OFR2 run on Sr2Ca in I4/mmm finished: average volume per atom = 50 A^3/atom
SevenNet-l3i5 (machine-learned potential) run on HfSiO4 in I41/amd finished: average volume per atom = 11 A^3/atom [measured: volume = 10.73 Å³/atom (diffraction)]
PBEsol run on orthorhombic Zr2CoIr3In2 in C222, #21 finished: average volume per atom = 16 A^3/atom
optB88-vdW run on cubic RuNiZnGa in F-43m, #216 finished: average volume per atom = 13 A^3/atom